1. Ag3RhSc4 (space group Im-3m): GGA-PBEsol density 6.814 g/cm³, mean distance to the nearest neighbour 2.884 Å, lattice constant a 6.661 Å, mean distance from Rh to its 8 nearest neighbours 2.884 Å, mean distance from Ag to its 8 nearest neighbours 2.884 Å
2. GeSi3 (space group P3m1), (0001)-plane biaxial strain: +1.6%: GGA-PBEsol (remark: doubtful) lattice thermal conductivity along the c axis at 300 K 37.34 W/(m K) [experiment: Si0.75Ge0.25 (alloy, amorphous): thermal conductivity 0.76 W/(m K) (298 K, cross-plane, sputtered film)]
3. CTaTi (space group P3m1): PET-OMat-S (machine-learned potential) volume 13.5 Å³ per atom
4. delafossite CuAlO2 (space group R-3m), -3% biaxial strain in the (0001) plane: GGA-PBEsol lowest optical phonon at the zone centre (negative if imaginary) 146.4 cm⁻¹, mean lattice thermal conductivity at 300 K 87.76 W/(m K), lattice thermal conductivity across the c axis at 300 K 86.56 W/(m K), mean lattice thermal conductivity at 300 K with a single isotope of each element 89.32 W/(m K) [experiment: unstrained CuAlO2 (delafossite, R-3m): thermal conductivity 3.5 W/(m K) (298 K, bulk material)]
5. AsGa, under 0.5 GPa pressure: GW (G₀W₀@PBE) computed band gap 1.05 eV [experiment: AsGa (zincblende, F-43m) at ambient pressure: band gap 1.42 eV (297 K, earlier measurement quoted from literature)]
6. AlB2N3 (space group I-4m2), +1.6% biaxial strain in the (001) plane, other dimensions held: revPBE (remark: doubtful) hole mass (harmonic mean over directions) 0.787 m_e
7. CuSn3 (space group P4/mmm): r²SCAN formation energy 0.25 eV per atom
8. fluorite-type Cl2Sr (space group Fm-3m), under 1.5 GPa pressure: PET-OMAD-S (machine-learned potential) shear modulus (Hill average) 16.31 GPa, Young's modulus (Hill average) 43.68 GPa, elastic constant C11 82.04 GPa, elastic constant C12 26.82 GPa, elastic constant C44 11.30 GPa, Poisson's ratio (Hill average) 0.339 [experiment: Cl2Sr (Fm-3m) at ambient pressure: C12 16.4 GPa, C44 9.72 GPa (195 K, ultrasonic pulse echo); Cl2Sr (fluorite, Fm-3m) at ambient pressure: shear modulus 14.41 GPa (298 K, Hill average of single-crystal constants, Brillouin scattering elastic constants), C11 68 GPa (single crystal, 300 K, ultrasonic), Poisson's ratio 0.328 (300 K, Hill average from single-crystal constants, resonance)]
9. AgAl (space group P-3m1): LDA (remark: doubtful) mean Fermi velocity 6.851 10⁵ m/s
10. Pb2SeTe (space group P4/mmm): LDA shear modulus (Hill average) 30.17 GPa, Young's modulus (Hill average) 76.20 GPa, Poisson's ratio (Hill average) 0.263, longitudinal speed of sound in a polycrystal 3.336 km/s, transverse speed of sound in a polycrystal 1.892 km/s, elastic Debye temperature 200.3 K
11. fluorite CaF2: GW (G₀W₀@PBE) computed band gap 10.60 eV [experiment: band gap 12.6 eV]
12. CGeTi2 MAX phase: AM05 volume 13.0 Å³ per atom
13. ε-ZrH2 (space group I4/mmm): GGA-PBEsol elastic constant C33 155.6 GPa, elastic constant C44 35.48 GPa, Drude plasma energy (mean over directions) 3.751 eV, Drude plasma energy (in the basal plane) 3.679 eV, Drude plasma energy (along c) 3.892 eV, resistivity times mean free path, ρλ (mean over directions) 19.06 10⁻¹⁶ Ω m²
14. tetragonal C2Ca: SCAN volume 15.9 Å³ per atom [experiment: C2Ca (P-1): volume 16.32 Å³/atom (diffraction)]
15. hexagonal-diamond Ge (space group P6_3/mmc): GGA-PBE volume 23.9 Å³ per atom [experiment: Ge (Fd-3m): volume 22.64 Å³/atom (298 K, diffraction)]
16. kotulskite (PdTe), -3.6% [0001] uniaxial strain: r²SCAN resistivity times mean free path, ρλ (in the basal plane) 11.42 10⁻¹⁶ Ω m², resistivity times mean free path, ρλ (along c) 6.888 10⁻¹⁶ Ω m², energy relative to the unstrained cell 9.826 meV/atom, uniaxial stress, positive in tension -4.182 GPa